Calculated properties

| Formula | Symmetry | Functional | Volume [Å³/atom] | measured |
|---|---|---|---|---|
| Ir3Ru4B3 | P63mc, #186 | r²SCAN | 11.7 | - |
| BaCu2GeO4 | I222 | HSE | 14.6 | - |
| Os3Ta2Y | P4/mmm, #123 | r²SCAN | 17.5 | - |
| FeAgRb2Cl6 | R-3m, #166 | r2SCAN+U+rVV10 | 26.2 | - |
| Cs3Mn2F9 | Cm | r2SCAN+U+rVV10 | 18.4 | - |
| Ga2S3 | P21/c, #14 | r2SCAN+D4 | 22.8 | Ga2S3 (Cc): volume = 21.34 Å³/atom (294 K, diffraction) |
| Ga2MgSc2 | P4/mbm, #127 | GGA-PBE | 20.1 | volume = 20.07 Å³/atom (293 K, diffraction) |
| Tl2PtK | R-3m, #166 | r2SCAN+rVV10 | 29.7 | - |
| TiNbMo | P-3m1 | r²SCAN | 16.7 | - |
| Ni3Li3Ge2 | P-4m2, #115 | r²SCAN | 11.5 | - |
| CrNa4Se2Br3 | R-3m, #166 | r²SCAN | 23.4 | - |
| Cu4KAsTe | R3m, #160 | r²SCAN | 19.4 | - |
| MgPb2BaLiF9 | Cm, #8 | HSE | 13.9 | - |
| Be2FeP2O8 | P-4, #81 | r2SCAN+U | 11.1 | - |
| Lu3SbF12 | Pm, #6 | r²SCAN | 12.3 | - |
| SnLu2Te4 | C2/m, #12 | r2SCAN+rVV10 | 32.8 | - |